When Rb2NiTe2 (space group #71) (under uniaxial strain of +1% in the [010] direction) is calculated with AM05, the volume per atom is 34 Å3/atom.

When In2SbBr (space group P-6m2) is calculated with rev-vdW-DF2, the volume per atom is 34 Å3/atom.

When ordered In0.5Ga0.25Al0.25P0.5As0.5 (space group #6) (under biaxial strain of +2.4% in the (010) plane) is calculated with SevenNet-0 (machine-learned potential), the volume per atom is 26 Å3/atom.

When NbWO4 (space group #65) (under uniaxial strain of +1.5% in the [100] direction) is calculated with GGA-PBEsol, the volume per atom is 11 Å3/atom.

We ran GGA-PBEsol on TiHfCN (space group #160) (under uniaxial strain of +1.5% in the [0001] direction) and found that its volume per atom is 11 Å3/atom.

When CrFeO3 (space group #155) is calculated with GGA-PBE, the volume per atom is 10 Å3/atom.

We ran DFT-LDA on ordered Zn0.5Hg0.5Se0.5Te0.5 (space group #25) and found that its volume per atom is 27 Å3/atom.

When Sn2WMoSe8 (space group Imm2) (-1.2% uniaxial strain along [001]) is calculated with rev-vdW-DF2, the volume per atom is 23 Å3/atom.

When AgInPBr (space group #10) (under 3 GPa pressure) is calculated with r²SCAN, the volume per atom is 22 Å3/atom.

We ran DFT-LDA on LaBiAl2O6 (space group P4/nbm) and found that its volume per atom is 11 Å3/atom.

When SrLiSn (space group P63/mmc) (+0.5% biaxial strain in the (0001) plane) is calculated with DFT-LDA, the volume per atom is 26 Å3/atom.

We ran GGA-PBE on ordered Mg0.5Zn0.5SnO3 (space group #146) and found that its volume per atom is 12 Å3/atom.

When Ge3P4 (space group #227) is calculated with SevenNet-0 (machine-learned potential), the volume per atom is 19 Å3/atom.

When D019 Fe3Sn (space group #194) (under biaxial strain of -0.5% in the (0001) plane) is calculated with PET-OMat-S (machine-learned potential), the volume per atom is 14 Å3/atom. Experiment gives unstrained Fe3Sn (P63/mmc) a volume of 13.98 Å³/atom (diffraction).

When YNbO4 (space group P2/c) (-0.75% biaxial strain in the (010) plane) is calculated with PET-OMat-S+D3(BJ) (machine-learned potential), the volume per atom is 12 Å3/atom. In the lab, unstrained YNbO4 (C2/c) shows a volume of 12.36 Å³/atom (diffraction).

We ran rigid-ion Morse (force field) on ordered Zr0.5Ti0.5O2 (space group #31) (under biaxial strain of -0.5% in the (001) plane) and found that its volume per atom is 12 Å3/atom.